MACE-MPA-0 (machine-learned potential) gives tetragonal SrMgO₂ in P4/mmm, no. 123 a bulk modulus K of 102 GPa.

CHGNet 0.3.0 (machine-learned potential) gives triclinic WMoS₃O in P1, no. 1 a bulk modulus K of 89 GPa.

DFT-PBEsol predicts that Al4SbAs3 in P-43m has a bulk modulus K of 63 GPa.

DFT-r2SCAN gives NbP in I41md a bulk modulus K of 196 GPa. When it is measured, the bulk modulus is 207 GPa (synchrotron XRD in a diamond anvil cell).